compound; space group; case; expt.; theory; remark; result
BaSbO3; R-3; -2.25% biaxial strain in the (11-20) plane; unstrained BaSbO3 (breathing-distorted cubic perovskite, Fm-3m): highest zone-centre phonon 672 cm⁻¹ (powder, Raman scattering); HSE06 hybrid DFT; without LO-TO splitting; maximum zone-center phonon frequency (no LO-TO splitting) 667 cm⁻¹
Pb₄CdSTe₄; No. 160; +3.6% [11-20]/[1-100] shear strain; -; r2SCAN meta-GGA; -; lowest zone-center optical phonon frequency (negative if imaginary) 22.70 cm⁻¹